Crystal & Space group & Case & Theory & Remark & Result & experiment \\
\hline
cubic MgFe$_{3}$O$_{4}$ & Pm-3m & spins 120° order & PBEsol & - & mean distance to the nearest neighbour 2.122 Å & - \\
cubic ordered Ta$_{0.5}$Nb$_{0.5}$W$_{0.5}$Mo$_{0.5}$ & P-43m & - & HSE06 & doubtful: it includes the strain energy of another functional's geometry & energy of formation -0.12 eV per atom & - \\
rhombohedral Ti$_{3}$Ni$_{4}$ & R-3 & at 9 GPa & MACE-MPA-0 (machine-learned potential) & - & volume 12.5 Å³ per atom & Ti3Ni4 (R-3) at ambient pressure: volume 13.03 Å³/atom (293 K, diffraction) \\
HgCN2 & P21/c & -1.5% biaxial strain in the (001) plane & DD-r²SCANH & - & calculated band gap 3.65 eV & - \\